Simulation summary

orthorhombic CuLiCN₂ (Pccm) by r2SCAN -> atomic volume 13 Å³/atom
NaWO3 (Im-3) by r2SCAN -> atomic volume 11 Å³/atom [measured: NaWO3 (Pm-3m): volume 11.41 Å³/atom (diffraction)]
rhombohedral Ba₂GaH₁₀B (R3m) by PBE -> atomic volume 11 Å³/atom
ZrSe2 (P-3m1) by HSE06+D3 -> atomic volume 24 Å³/atom
DyHgPb (P-62m) by r2SCAN -> atomic volume 27 Å³/atom
orthorhombic SnPbI₄ (Pmm2) by r²SCAN+rVV10 -> atomic volume 42 Å³/atom
KNa2B3O6 (Cc), no spin by r2SCAN -> atomic volume 12 Å³/atom
rhombohedral Li₄Na (R3̄m) by r2SCAN -> atomic volume 24 Å³/atom
monoclinic Ta₄Ba₅S₁₅ (C2/m) by r²SCAN+rVV10 -> atomic volume 24 Å³/atom
tetragonal CdMgSr₆ (P4/mmm) by r2SCAN -> atomic volume 46 Å³/atom
tetragonal Al₂HgTe₄ (I4̄2m) by r²SCAN+rVV10 -> atomic volume 32 Å³/atom
rhombohedral La₄O₂N₂Se (R3m) by r2SCAN -> atomic volume 20 Å³/atom
rhombohedral calcium imide (CaNH) (R3m) by optB86b-vdW -> atomic volume 11 Å³/atom
rhombohedral CuAg₇I₅Br₃ (R3m) by r²SCAN+rVV10 -> atomic volume 32 Å³/atom
ScGa3O6 (R3) by r2SCAN -> atomic volume 10 Å³/atom
double perovskite NaCs₂SbCl₆ (Fm3̄m) by r2SCAN -> atomic volume 31 Å³/atom
Cs2Hf2TaF15 (P4/m) by r2SCAN -> atomic volume 24 Å³/atom
TlBiSe2 (R-3m) by r²SCAN+rVV10 -> atomic volume 29 Å³/atom
monoclinic SbBO₃ (Cc) by r2SCAN -> atomic volume 15 Å³/atom
monoclinic CaNbO₄H (P2₁) by r2SCAN -> atomic volume 12 Å³/atom
orthorhombic WNb₄ (Fmmm) by r2SCAN -> atomic volume 18 Å³/atom
tetragonal BeRhCaSi₂ (P4/nmm) by PBE -> atomic volume 16 Å³/atom
α-molybdic oxide (Pnma) by r2SCAN -> atomic volume 13 Å³/atom [measured: volume 12.69 Å³/atom (diffraction)]
NaScS2 (Fd-3m) by r2SCAN -> atomic volume 20 Å³/atom